First-principles data

## cubic TaCo (space group Pm-3m, no. 221)
optB86b-vdW results
remark: not the ground state
net magnetization: 0.8 μB/atom

## Heusler FeCo2Ga, uniaxially strained by -0.75% along [111]
DFT-LDA results
net magnetization: 1.2 μB/atom
observed: unstrained FeCo2Ga (Fm-3m): saturation moment per atom 1.292 μB

## tetragonal BaCoCu2O4 (space group P4/mmm, no. 123), at the lattice parameters of SrCoCu2O4
DFT (PBEsol) results
net magnetization: 0.2 μB/atom

## cubic Mn2CoIn (space group F-43m, no. 216), biaxially strained by -1.5% in the (111) plane
r2SCAN+rVV10 results
remark: not the ground state
net magnetization: 2.0 μB/atom
observed: unstrained Mn2CoIn (F-43m): saturation moment per atom 0.475 μB (polycrystal, 5 K, SQUID)